Computed values

α-Mg | PBE+D3(BJ) | electronic density of states near the Fermi level (within about 0.2 eV) 0.418 states/eV per atom
ZrSnS$_4$ (Imma), neutral Sn$_{S}$ (next to 2 Sn and 1 Zr), 24-atom supercell, elemental reference states | MACE-MPA-0 (machine-learned potential) | defect formation energy 0.3 eV
NaYZnN$_2$ (I4mm) | PBE (remark: doubtful) | mean electronic dielectric constant ε$_∞$ 7.269
SiCO$_4$ (P2) | PBEsol | calculated largest gap near E$_F$ 6.422 eV | calculated occupied-unoccupied gap 6.422 eV
ordered In0.25Al0.25Ga0.5As0.5Sb0.5 (Pm, #6) | PBEsol | calculated energy gap 0.0 eV
W$_3$S$_4$Se$_2$ (Cm), atomically thin sheet, 3 ML | PBE+D3(BJ) | ⟨d$_{NN}$⟩ 2.435 Å | thickness excluding van der Waals radii 15.66 Å | average spacing between neighboring layers 6.171 Å
SnC (C2/m) | PBE | density 6.398 g/cc | ⟨d$_{NN}$⟩ 1.888 Å | mean Sn–neighbor distance (3 nearest neighbors) 2.236 Å
HfMoS4 (P-6m2), neutral S vacancy (next to 3 Hf), 24-atom cell | PBE | electronic density of states near the Fermi level (within about 0.4 eV) 0.270 states/eV per atom
IrO2 (P42/mnm), neutral O vacancy, 24-atom cell, Ir-rich | PET-OMat-S (machine-learned potential) | defect formation energy 2.2 eV
(001) GeSi$_2$ surface (C2/m), 22.5-Å-thick slab passivated with hydrogen | PBE | z$_{max}$ − z$_{min}$ of the non-H nuclei in the slab 21.57 Å | minimum interatomic distance excluding H atoms 2.357 Å
(10-10) wurtzite AlN surface, 8.1 Å thick | PBE | ionisation energy 5.6 eV [measured: AlN (P63mc): ionisation energy = 9.5 eV (air-exposed epitaxial film, unchanged after sputter and anneal, synchrotron ARUPS)]
TiNiSi$_2$ (Pmmm), Co$_{Ni}$, 1 out of 8 | PBEsol | electronic density of states near the Fermi level (within about 0.4 eV) 0.529 states/eV per atom
Ge2N2O (Cmc21), neutral O interstitial, 30-atom cell, from the pure elements | MACE-MPA-0 (machine-learned potential) | defect formation energy 0.9 eV
cubic perovskite KMgF$_3$ | r2SCAN | average volume per atom 13 Å³/atom [measured: volume = 12.70 Å³/atom (diffraction)]
(11-20) CsK$_3$Cl$_4$ surface (R-3m), 4.6 Å thick | PBE | calculated direct band gap 4.520 eV
SnSi2CGe2 (Imm2) | PET-MAD-S 1.6 (machine-learned potential) | bulk modulus B 92 GPa
Ba$_3$ZrHf$_2$O$_9$ (P4/mmm), Nb$_{Hf}$, 1 out of 4 | r2SCAN | energy of substitution 3.2 eV
Ti$_3$GeO$_8$ (Imm2) | r²SCAN+rVV10 | calculated energy gap 2.3 eV
PdAs2 (I4/mmm) | rev-vdW-DF2 (remark: doubtful: it includes the strain energy of another functional's geometry) | enthalpy of formation 0.0 eV per atom
HgCdS$_2$ (Cm), neutral V$_{Hg}$ (site 2 of 3), 36-atom supercell, elemental reference states | PBE | defect formation energy 2.6 eV
(11-20) MgGeN$_2$ surface (P3m1), 6.4 Å thick | PBEsol | calculated direct band gap 1.107 eV [measured: MgGeN2 (Pna21): band gap = 4.28 eV (film, optical transmittance)]
InAl$_4$P$_2$As$_3$ (R3m) | PBEsol | lowest zone-center optical phonon frequency (negative if imaginary) 41.48 1/cm
GaSb, (110)-oriented slab, roughly 9 Å in thickness, outermost Sb sites occupied by P | PBEsol | ionisation energy 4.9 eV
ZrGe (Pnma), (001) surface, 10.8 Å film | LDA | surface formation energy 1.7 J/m^2
(010) Pt$_2$SSe$_3$ surface (Cm), 7.4 Å thick | revPBE | vacuum work function 5.1 eV
RuPt$_3$Ni$_2$ (C2/m) | PBEsol | mean Pt–neighbor distance (12 nearest neighbors) 2.668 Å
LaCoSi (P4/nmm), neutral H$_{i}$, 24-atom supercell, elemental reference states | r2SCAN (remark: doubtful: it includes the strain energy of another functional's geometry) | defect formation energy -0.5 eV
CdO (Fm-3m), (001) surface, 11.8 Å film | PBEsol | surface formation energy 0.7 J/m^2 [measured: CdO (Fm-3m): mean surface energy = 0.5 J/m² (rough surface enthalpy from heat of dissolution of powder, heat of solution calorimetry)]
Ta$_2$W$_3$Mo (Cmm2) | optB88-vdW | electronic density of states near the Fermi level (within about 0.2 eV) 0.508 states/eV per atom
r-BN (R3m), atomically thin sheet, layer count 1 | HSE06@PBE | conduction band minimum below the vacuum level 1.0 eV [measured: BN (cubic, F-43m): electron affinity = -0.3 eV]
rhombohedral InGaAl2O6 (R3), Ga_Al^{0} (site 2 of 2), supercell size: 40 atoms, reference: pure elements | PBE (remark: doubtful: it includes the strain energy of another functional's geometry) | defect formation energy 2.9 eV
SnSi4C5 (R3m), B substituting for C (site 5 of 5), 20% B | PBEsol | lattice parameter a 3.194 Å | cell parameter along the c axis 40.33 Å | avg. dopant–NN distance (4 neighbors) 2.025 Å | relative change in volume per atom 4.208 %